Calculated properties

PBEsol+SOC run on Lu2CuO4 (I4/mmm) finished: density of states within about 0.2 eV of the Fermi level = 0.097 states/eV per atom
LDA run on Ir5CoAl4 (P4/mmm) finished: net magnetic moment = 0.26 μB/atom
HSE06 run on In3AlGaP2As3 (Pm), -2.4% uniaxial strain along [001] finished: computed band gap = 1.13 eV
HSE06 run on C13H11Br2N2Sb (Cm), -0.8% biaxial strain in the (001) plane finished: volume = 14.7 Å³/atom; vs expt.: unstrained C13H11Br2N2Sb (Cm): volume 12.23 Å³/atom (120 K, diffraction)
PET-OMat-S (machine-learned potential) run on Pb4Cd2Se5Te (P-3m1) finished: volume = 28.7 Å³/atom
r²SCAN run on Sn8S5SeTe2 (P2/m) finished: volume = 26.7 Å³/atom
LDA run on WOs2Ni (P4/mmm) finished: computed band gap = 0.00 eV
MACE-MPA-0 (machine-learned potential) run on Ga6NPAs4 (Pm) finished: shear modulus (Hill average) = 33.87 GPa, Young's modulus (Hill average) = 87.51 GPa, Poisson's ratio (Hill average) = 0.292, Vickers hardness (empirical estimate) = 5.114 GPa, longitudinal speed of sound in a polycrystal = 4.785 km/s, transverse speed of sound in a polycrystal = 2.593 km/s